| Formula | Symmetry | Case | Method | Result | expt. |
|---|---|---|---|---|---|
| Hg2Zn3S3Te2 | Cm | - | Stillinger-Weber (force field) | shear modulus (VRH average) 25.37 GPa; Young's modulus (Voigt–Reuss–Hill average) 68.65 GPa; frequency of the highest optical mode at Γ in the computed cell 435.5 cm-1; VRH Poisson's ratio 0.353; longitudinal wave speed c_L in a polycrystal 4.206 km/s; transverse acoustic velocity v_T in polycrystalline form 2.004 km/s | - |
| CaZn2Al2 | P4/mmm | - | MACE-MPA-0 (machine-learned potential) | shear modulus (VRH average) 35.24 GPa; Young's modulus (Voigt–Reuss–Hill average) 87.95 GPa; elastic stiffness constant C11 95.27 GPa; elastic stiffness constant C12 26.97 GPa; elastic stiffness constant C13 45.06 GPa; elastic stiffness constant C33 103.1 GPa | - |
| CaCu4Sn | F-43m | - | MACE-MPA-0 (machine-learned potential) | shear modulus (VRH average) 29.91 GPa; Young's modulus (Voigt–Reuss–Hill average) 79.69 GPa; elastic stiffness constant C11 108.0 GPa; elastic stiffness constant C12 64.62 GPa; elastic stiffness constant C44 37.10 GPa; VRH Poisson's ratio 0.332 | - |
| ScZrRhCu | F-43m | - | PET-OMAD-S (machine-learned potential) | shear modulus (VRH average) 40.27 GPa; Young's modulus (Voigt–Reuss–Hill average) 109.5 GPa; elastic stiffness constant C11 170.6 GPa; elastic stiffness constant C12 109.6 GPa; elastic stiffness constant C44 48.48 GPa; VRH Poisson's ratio 0.359 | - |
| Co4Pt2Ni2Al3Si | Fmm2 | - | PET-OMat-S (machine-learned potential) | shear modulus (VRH average) 25.42 GPa; Young's modulus (Voigt–Reuss–Hill average) 71.99 GPa; frequency of the highest optical mode at Γ in the computed cell 412.9 cm-1; energy relative to the composition-weighted average of Co2PtNiSi2 and Co2PtNiAl2 in their P-4m2 forms -8.765 meV per atom; VRH Poisson's ratio 0.416; longitudinal wave speed c_L in a polycrystal 4.587 km/s | - |
| ordered CGe0.5Si3.5 | R3m | - | SevenNet-0 (machine-learned potential) | shear modulus (VRH average) 39.04 GPa; Young's modulus (Voigt–Reuss–Hill average) 103.0 GPa; elastic stiffness constant C11 131.2 GPa; elastic stiffness constant C12 57.01 GPa; elastic stiffness constant C13 76.46 GPa; elastic stiffness constant C33 197.2 GPa | - |
| Ta3VNb2Ru2 | Fmmm | - | PET-OMAD-S (machine-learned potential) | shear modulus (VRH average) 80.26 GPa; Young's modulus (Voigt–Reuss–Hill average) 213.4 GPa; frequency of the highest optical mode at Γ in the computed cell 256.9 cm-1; energy relative to the composition-weighted average of Ta2NbRu and V2NbRu in their P4/mmm forms 30.29 meV per atom; VRH Poisson's ratio 0.329; longitudinal wave speed c_L in a polycrystal 4.955 km/s | - |
| LiCu6In | P-6m2 | - | PET-OMAD-S (machine-learned potential) | shear modulus (VRH average) 41.01 GPa; Young's modulus (Voigt–Reuss–Hill average) 109.6 GPa; elastic stiffness constant C11 167.9 GPa; elastic stiffness constant C12 93.85 GPa; elastic stiffness constant C13 71.52 GPa; elastic stiffness constant C33 196.9 GPa | - |
| AgIn3Ga2S4Se4 | P-4 | - | DFT (PBEsol) | shear modulus (VRH average) 16.71 GPa; Young's modulus (Voigt–Reuss–Hill average) 43.11 GPa; frequency of the highest optical mode at Γ in the computed cell 324.9 cm-1; energy relative to the composition-weighted average of AgIn5S4Se4 and AgGa5S4Se4 in their P-42m forms 0.843 meV per atom; VRH Poisson's ratio 0.290; longitudinal wave speed c_L in a polycrystal 3.376 km/s | - |
| MgPt2Ga | I4/mmm | - | PET-OMat-S (machine-learned potential) | shear modulus (VRH average) 55.45 GPa; Young's modulus (Voigt–Reuss–Hill average) 148.0 GPa; elastic stiffness constant C11 195.5 GPa; elastic stiffness constant C12 142.4 GPa; elastic stiffness constant C13 116.0 GPa; elastic stiffness constant C33 204.4 GPa | - |
| Ir4Pd2In5Ga | I4/mmm | - | PET-OMAD-S (machine-learned potential) | shear modulus (VRH average) 56.40 GPa; Young's modulus (Voigt–Reuss–Hill average) 152.1 GPa; frequency of the highest optical mode at Γ in the computed cell 212.3 cm-1; energy relative to the composition-weighted average of Ir2PdGa3 and Ir2PdIn3 in their P4/mmm forms 7.027 meV per atom; VRH Poisson's ratio 0.348; longitudinal wave speed c_L in a polycrystal 4.192 km/s | - |
| RbTaOIBr3 | P1 | - | HSE06+D3(BJ) | shear modulus (VRH average) 13.88 GPa; Young's modulus (Voigt–Reuss–Hill average) 33.26 GPa; frequency of the highest optical mode at Γ in the computed cell 589.2 cm-1; energy relative to the composition-weighted average of RbTaOBr4 and RbTaOI4 in their C2 forms 9.002 meV per atom; VRH Poisson's ratio 0.198 | - |
| Al5P2As2Sb | I-4m2 | - | DFT (r2SCAN) | shear modulus (VRH average) 44.17 GPa; Young's modulus (Voigt–Reuss–Hill average) 111.2 GPa; elastic stiffness constant C11 145.4 GPa; elastic stiffness constant C12 29.65 GPa; elastic stiffness constant C13 56.46 GPa | - |
| GeSiS2Se2 | C2 | - | PET-OMAD-S (machine-learned potential) | shear modulus (VRH average) 13.26 GPa; Young's modulus (Voigt–Reuss–Hill average) 32.31 GPa; VRH Poisson's ratio 0.219; longitudinal wave speed c_L in a polycrystal 3.170 km/s; transverse acoustic velocity v_T in polycrystalline form 1.902 km/s; Debye temperature derived from elastic moduli 216.0 K | - |
| aluminium vanadate (AlVO4) | F-43m | - | BLYP+U | shear modulus (VRH average) 23.70 GPa; Young's modulus (Voigt–Reuss–Hill average) 65.50 GPa; elastic stiffness constant C11 111.9 GPa; elastic stiffness constant C12 82.52 GPa; elastic stiffness constant C44 32.68 GPa | - |
| CrRh | P4/mmm | - | MACE-MPA-0 (machine-learned potential) | shear modulus (VRH average) 125.7 GPa; Young's modulus (Voigt–Reuss–Hill average) 307.3 GPa; elastic stiffness constant C11 353.0 GPa; elastic stiffness constant C12 31.02 GPa; elastic stiffness constant C13 139.5 GPa; elastic stiffness constant C33 360.0 GPa | - |
| Zn2InGa3O8 | R-3m | - | MACE-MPA-0 (machine-learned potential) | shear modulus (VRH average) 69.00 GPa; Young's modulus (Voigt–Reuss–Hill average) 180.8 GPa; elastic stiffness constant C11 262.3 GPa; elastic stiffness constant C12 114.9 GPa; elastic stiffness constant C13 97.30 GPa; elastic stiffness constant C33 285.7 GPa | - |
| Mg4Zn3O7 | I4/mmm | - | rigid-ion Morse (force field) | shear modulus (VRH average) 105.6 GPa; Young's modulus (Voigt–Reuss–Hill average) 264.2 GPa; elastic stiffness constant C11 320.2 GPa; elastic stiffness constant C12 95.23 GPa; elastic stiffness constant C13 112.2 GPa; elastic stiffness constant C33 308.9 GPa | - |
| Sn3HgS4 | Cmmm | - | PET-OMat-S (machine-learned potential) | shear modulus (VRH average) 16.56 GPa; Young's modulus (Voigt–Reuss–Hill average) 45.13 GPa; VRH Poisson's ratio 0.363; longitudinal wave speed c_L in a polycrystal 3.609 km/s; transverse acoustic velocity v_T in polycrystalline form 1.676 km/s; Debye temperature derived from elastic moduli 194.5 K | - |
| TaRhNi | P63/mmc | - | DFT (PBEsol) | shear modulus (VRH average) 89.78 GPa; Young's modulus (Voigt–Reuss–Hill average) 241.9 GPa; elastic stiffness constant C11 417.1 GPa; elastic stiffness constant C12 257.6 GPa; elastic stiffness constant C13 131.1 GPa; elastic stiffness constant C33 503.7 GPa | - |
| MgHfIrGa | F-43m | - | DFT (LDA) | shear modulus (VRH average) 56.31 GPa; Young's modulus (Voigt–Reuss–Hill average) 152.2 GPa; elastic stiffness constant C11 192.4 GPa; elastic stiffness constant C12 159.9 GPa; elastic stiffness constant C44 120.5 GPa | - |
| ordered AlAs0.4Sb0.6 | R3m | - | MACE-MPA-0 (machine-learned potential) | shear modulus (VRH average) 26.75 GPa; Young's modulus (Voigt–Reuss–Hill average) 69.58 GPa; elastic stiffness constant C11 97.66 GPa; elastic stiffness constant C12 38.16 GPa; elastic stiffness constant C13 35.98 GPa; elastic stiffness constant C33 108.2 GPa | - |
| K2RbSc3Te6 | Cm | - | DFT (PBEsol) | shear modulus (VRH average) 18.78 GPa; Young's modulus (Voigt–Reuss–Hill average) 47.26 GPa; frequency of the highest optical mode at Γ in the computed cell 240.5 cm-1; energy relative to the composition-weighted average of RbScTe2 and KScTe2 in their R3m forms 1.901 meV per atom; VRH Poisson's ratio 0.258; longitudinal wave speed c_L in a polycrystal 3.537 km/s | - |
| MgHg3SeTe3 | R3m | - | DFT (PBEsol) | shear modulus (VRH average) 12.64 GPa; Young's modulus (Voigt–Reuss–Hill average) 34.44 GPa; elastic stiffness constant C11 63.73 GPa; elastic stiffness constant C12 34.12 GPa; elastic stiffness constant C13 28.64 GPa; elastic stiffness constant C33 65.78 GPa | - |
| TaCoNiCu | Pmmm | - | PET-OMat-S (machine-learned potential) | shear modulus (VRH average) 57.55 GPa; Young's modulus (Voigt–Reuss–Hill average) 157.5 GPa; VRH Poisson's ratio 0.368; longitudinal wave speed c_L in a polycrystal 4.814 km/s; transverse acoustic velocity v_T in polycrystalline form 2.198 km/s; Debye temperature derived from elastic moduli 316.8 K | - |
| La4Pt4MgCd | C2/m | - | PET-MAD-S 1.6 (machine-learned potential) | shear modulus (VRH average) 18.52 GPa; Young's modulus (Voigt–Reuss–Hill average) 51.23 GPa; frequency of the highest optical mode at Γ in the computed cell 247.8 cm-1; energy relative to the composition-weighted average of La2Pt2Mg and La2Pt2Cd in their Immm forms -3.340 meV per atom; VRH Poisson's ratio 0.383; longitudinal wave speed c_L in a polycrystal 3.093 km/s | - |
| behierite (BTaO4) | - | - | PET-OMAD-S (machine-learned potential) | shear modulus (VRH average) 154.9 GPa; Young's modulus (Voigt–Reuss–Hill average) 392.4 GPa; elastic stiffness constant C11 563.9 GPa; elastic stiffness constant C12 37.00 GPa; elastic stiffness constant C13 186.6 GPa; elastic stiffness constant C33 610.0 GPa | - |
| Cd3PCl3 | Pm | - | PET-OMat-S (machine-learned potential) | shear modulus (VRH average) 7.16 GPa; Young's modulus (Voigt–Reuss–Hill average) 18.97 GPa; VRH Poisson's ratio 0.325; longitudinal wave speed c_L in a polycrystal 2.817 km/s; transverse acoustic velocity v_T in polycrystalline form 1.434 km/s; Debye temperature derived from elastic moduli 150.2 K | - |
| monoclinic HfO2 | P21/c | at 6 GPa | DFT (r2SCAN) | shear modulus (VRH average) 113.8 GPa; Young's modulus (Voigt–Reuss–Hill average) 286.9 GPa; VRH Poisson's ratio 0.261; longitudinal wave speed c_L in a polycrystal 5.766 km/s; transverse acoustic velocity v_T in polycrystalline form 3.282 km/s | HfO2 (P21/c) at ambient pressure: shear modulus 109.2 GPa (powder, sonic resonance at room temperature), Young's modulus 283.6 GPa (powder, sonic resonance at room temperature); HfO2 (phase not stated) at ambient pressure: Poisson's ratio 0.25 (bulk value) |
| TiGa2Al | I4/mmm | - | PET-OMat-S (machine-learned potential) | shear modulus (VRH average) 68.62 GPa; Young's modulus (Voigt–Reuss–Hill average) 165.6 GPa; elastic stiffness constant C11 175.1 GPa; elastic stiffness constant C12 61.60 GPa; elastic stiffness constant C13 44.63 GPa; elastic stiffness constant C33 193.3 GPa | - |
| Ba2Al3GaTe8 | P-42m | - | PET-OMAD-S (machine-learned potential) | shear modulus (VRH average) 14.25 GPa; Young's modulus (Voigt–Reuss–Hill average) 35.73 GPa; frequency of the highest optical mode at Γ in the computed cell 342.8 cm-1; energy relative to the composition-weighted average of BaAl2Te4 and BaGa2Te4 in their P4/nbm forms -0.187 meV per atom; VRH Poisson's ratio 0.253; longitudinal wave speed c_L in a polycrystal 2.916 km/s | - |
| Pb3Hg2SeTe4 | R-3m | - | DFT (PBEsol) | shear modulus (VRH average) 11.36 GPa; Young's modulus (Voigt–Reuss–Hill average) 31.72 GPa; elastic stiffness constant C11 68.45 GPa; elastic stiffness constant C12 43.37 GPa; elastic stiffness constant C13 42.18 GPa; elastic stiffness constant C33 63.94 GPa | - |